{"formula": "SrVSb2", "sg": "I4/mmm", "case": "+0.5% biaxial strain in the (110) plane", "xc": "MACE-MPA-0 (machine-learned potential)", "atomic volume [Å^3/atom]": 28}
{"formula": "NiRu2Mo2Si4", "sg": "P3m1, #156", "xc": "PBEsol", "density of states within about 0.2 eV of the Fermi energy [states/eV per atom]": 0.659}
{"formula": "MoSiC2", "sg": "P3m1, #156", "case": "(0001) plane strained biaxially by +1.6%", "xc": "PBE", "remark": "without LO-TO splitting", "highest optical phonon frequency at Γ [cm-1]": 737}
{"formula": "HfSi2GeO8", "sg": "P-1, #2", "case": "at 12 gigapascals", "xc": "r2SCAN", "atomic volume [Å^3/atom]": 9}
{"formula": "La8N4S3Se3", "sg": "Pm", "case": "-0.75% biaxial strain in the (001) plane", "xc": "CHGNet 0.3.0 (machine-learned potential)", "atomic volume [Å^3/atom]": 26}
{"formula": "ZrAl2SrO6", "sg": "P4/mmm, #123", "xc": "SevenNet-0 (machine-learned potential)", "atomic volume [Å^3/atom]": 10}
{"formula": "VMo2WS8", "sg": "Pmm2, #25", "case": "ε_biax = +4.5% in the (001) plane, all other strains zero", "xc": "PBE+D3(BJ)", "mean nearest-neighbour (NN) spacing [Å]": 2.384, "shortest V–neighbor distance in the first coordination shell [Å]": 2.356, "maximum first-shell bond length around vanadium [Å]": 2.373}
{"formula": "Ga2ScAlO6", "sg": "R3", "case": "R3 order with 75% unlike pairs", "xc": "r2SCANh", "computed VBM–CBM gap [eV]": 5.6}
{"formula": "MoHfN2", "sg": "Pnnm, #58", "case": "uniaxially strained by -1% along [010]", "xc": "PBEsol", "computed VBM–CBM gap [eV]": 0.0}
{"formula": "SnSi4Ge5", "sg": "I-4, #82", "case": "uniaxially strained by -0.8% along [001]", "xc": "PBEsol", "CBM effective mass [m0]": 0.26}
{"formula": "delta′-dititanium nitride", "lab value": "volume 12.58 Å³/atom (diffraction)", "xc": "PET-MAD-S 1.6 (machine-learned potential)", "atomic volume [Å^3/atom]": 13}
{"formula": "FeDy2SbAs", "sg": "Cmcm, #63", "xc": "PBE", "unit-cell edge length a [Å]": 4.454, "b-axis lattice constant [Å]": 7.651, "lattice constant c [Å]": 13.20}